SiCO4 (P21), Ga substituting for C (GaC), 1 in 4
functional: PBEsol
substitution energy: -1.1 eV

Zn2MgO3(010) surface (Imm2), 4.8 Å film
functional: PBEsol
theoretical smallest direct gap: 2.222 eV
expt.: Zn2MgO3 (alloy, P63mc): band gap = 3.99 eV (film, optical transmission)

ferroelectric NaNO2
functional: r2SCAN
lattice constant b: 5.383 Å
lattice constant c: 5.498 Å
expt.: a = 3.665, b = 5.358, c = 5.67 Å (diffraction, on the paper's own axes)

BiSbSe3 (R3m), nanosheet, 2 layers
functional: r2SCAN+D3(BJ)
remark: doubtful
ionization energy: 5.5 eV

AlGaCu2O4 (P-3m1), neutral Ga vacancy (VGa), 32-atom cell, from the pure elements
functional: PBEsol
remark: doubtful: it includes the strain energy of another functional's geometry
formation energy: 6.9 eV

Rh2CoNiTi2Al2 (Cmmm)
functional: r2SCAN+rVV10
density of states within about 0.4 eV of the Fermi level: 0.566 states/eV per atom
spin polarisation near the Fermi level: 23.21 %

Hg5SSe2Te2 (R3m)
functional: Stillinger-Weber (force field)
volume: 30 Å³/atom

MoWSi4(110) surface (Cmme), 3.9 Å film
functional: PBEsol
mean distance to the nearest neighbour: 2.400 Å
distance between the film's outermost nuclei: 3.879 Å
shortest distance between two atoms: 2.342 Å

Rh (Fm-3m), (110) surface, 5.3 Å film
functional: PBE
density of states within about 0.2 eV of the Fermi level: 2.309 states/eV per atom

Zr3SnSi4S2O14 (Pm)
functional: MACE-MPA-0 (machine-learned potential)
bulk modulus: 110 GPa

NiTiSi4(101) surface (P4/mmm), 6.3 Å film
functional: PBEsol
density of states within about 0.2 eV of the Fermi level: 0.411 states/eV per atom

PtIrGe2 (Pmn21)
functional: LDA
lattice constant a: 3.646 Å
lattice constant b: 5.487 Å
lattice constant c: 6.144 Å
density: 14.39 g/cm³
mean distance to the nearest neighbour: 2.450 Å
shortest distance between two atoms: 2.436 Å